{"compound": "Li2TeO3", "space_group": "C2/c", "system": "(001) surface", "method": "r2SCAN+D4", "surface energy per unit area [J m-2]": 0.1}
{"compound": "BiAuO2", "space_group": "P21/m", "method": "DFT-r2SCAN", "shear modulus μ [GPa]": 21, "Young's modulus E [GPa]": 57}
{"compound": "neodymium aluminate", "space_group": "R-3c", "method": "DFT-r2SCAN", "shear modulus μ [GPa]": 128, "Young's modulus E [GPa]": 318}
{"compound": "B3 Nb1 Ni1", "space_group": "Cmcm", "method": "DFT-PBEsol", "incompressibility [GPa]": 289}
{"compound": "delafossite cuprous ferrite", "method": "r2SCAN+U", "total magnetic moment per atom [Bohr magnetons per atom]": 0.0, "expt.": "saturation moment per atom 1.25 μB (delafossite, rhombohedral, powder, in a saturating field, 8 K, pulsed-field magnetization)"}
{"compound": "Mo1 Ta2 Ti1", "space_group": "Immm", "method": "DFT-r2SCAN", "V/N [Å3/atom]": 17}
{"compound": "SmTmO3", "space_group": "Pnma", "method": "the Hubbard-I limit (on PBEsol, with multiplets scaled to measurement)", "valence of the f ion in the Hubbard-I limit": 3, "valence-band-to-f charge-transfer energy in the Hubbard-I approximation [eV]": 4.3}
{"compound": "Pt7 Sc1", "space_group": "Fm-3m", "method": "DFT-r2SCAN", "crystal density [g/cm³]": 18.83, "energy relative to the most stable decomposition products [meV per atom]": 26, "atomization energy per atom [eV per atom]": 6.03, "total density of states (TDOS) at E_F [per eV per atom]": 1.06}
{"compound": "La4 O9 Sr3", "space_group": "Cc", "method": "DFT-r2SCAN", "total magnetic moment per atom [Bohr magnetons per atom]": 0.0}
{"compound": "Mg4VN4", "space_group": "P-1", "method": "r2SCAN+rVV10", "crystal density [g/cm³]": 3.30, "energy relative to the most stable decomposition products [meV per atom]": 53, "atomization energy per atom [eV per atom]": 4.53}
{"compound": "Ca3MoO6", "space_group": "R-3", "system": "neutral O vacancy", "method": "DFT-r2SCAN", "M_tot(with vacancy) − M_tot(pristine) [Bohr magnetons]": 2}
{"compound": "Ge2 O6 V1", "space_group": "P42/mnm", "method": "r2SCAN+U", "crystal density [g/cm³]": 5.69}
{"compound": "Ba2 I1 In1", "space_group": "Cmcm", "system": "neutral V_I, I-rich limit", "method": "r2SCAN+rVV10", "E_f [eV]": 3.3}
{"compound": "Al2 Co5 Mn1(100) slab", "space_group": "P4/mmm", "method": "DFT-r2SCAN", "surface energy per unit area [J m-2]": 2.4}
{"compound": "N1 Zr3(10-13) slab", "space_group": "P63/mmc", "method": "DFT-r2SCAN", "WF [eV]": 3.9}
{"compound": "Ga2 La1 Ru1", "space_group": "Cmcm", "method": "r2SCAN+rVV10", "V/N [Å3/atom]": 20}
{"compound": "As3 Sb1 Sn2 Zn2", "space_group": "C2", "method": "the study of doping limits (r2SCAN+rVV10, against HSE06's band edges)", "n-type doping limit below the conduction band minimum [eV]": -0.168, "VBM-referenced Fermi energy at the hole-doping limit [eV]": -0.35}
{"compound": "Ca2 Cd1 Sb2", "space_group": "Pnma", "method": "r2SCAN+rVV10", "theoretical minimum direct energy gap [eV]": 0.59}
{"compound": "γ-titanium aluminide", "space_group": "P4/mmm", "method": "DFT-PBEsol", "theoretical E_g [eV]": 0.0, "expt.": "TiAl (phase not stated): band gap 0 eV (metallic, no gap)"}
{"compound": "B8 Ru6 Ta7", "space_group": "P6/m", "method": "r2SCAN+rVV10", "total magnetic moment per atom [Bohr magnetons per atom]": 0.0}
{"compound": "Ba1 Zn11(312) slab", "space_group": "I41/amd", "method": "DFT-r2SCAN", "surface energy per unit area [J m-2]": 1.0}
{"compound": "rhombohedral K2Sn2O3", "space_group": "R-3m", "method": "DFT-HSE06", "theoretical E_g [eV]": 1.8}
{"compound": "Au15 Pt1", "space_group": "P-6m2", "method": "DFT-r2SCAN", "total magnetic moment per atom [Bohr magnetons per atom]": 0.0}
{"compound": "C54 Se1 Ti26 Zr27", "space_group": "P-1", "system": "treated as non-magnetic", "method": "DFT-r2SCAN", "V/N [Å3/atom]": 12}
{"compound": "Ge2 Ni2 Tm1", "space_group": "I4/mmm", "method": "DFT-r2SCAN", "elongation ratio of the Wulff shape": 1, "equilibrium morphology flatness": 1.46, "Wulff-averaged surface energy [J m-2]": 1.32, "E_f of a 5 nm nanoparticle [eV per atom]": -0.528, "sphericity of the Wulff shape": 0.90}
{"compound": "B1 S3 Y4", "space_group": "R-3m", "method": "r2SCAN+rVV10", "incompressibility [GPa]": 92}
{"compound": "O5 Ru2", "space_group": "C2/c", "method": "DFT-r2SCAN", "shear modulus μ [GPa]": 97, "Young's modulus E [GPa]": 245}
{"compound": "Ba1 Cd1 P1", "space_group": "C2/m", "method": "DFT-r2SCAN", "V/N [Å3/atom]": 30}
{"compound": "Mo1 Te4 Ti4(110) slab", "space_group": "I4/m", "method": "DFT-PBEsol", "surface energy per unit area [J m-2]": 0.5}
{"compound": "Ag1 Al1 Hg2 Se4", "space_group": "I-42m", "method": "a fit to the RPA's screening (on r2SCAN's bands)", "range-separation parameter [Å⁻¹]": 1.18}
{"compound": "Cd11 Ta1 Te16 Zn4", "space_group": "Cm", "method": "r2SCAN+rVV10", "V/N [Å3/atom]": 33}
{"compound": "Al1 O1 Zr3(010) slab", "space_group": "Cmcm", "method": "DFT-r2SCAN", "remark": "on (010), with the saddle 0.35 eV below the gas", "r2SCAN activation energy for H2 dissociation from the gas phase [eV]": 0}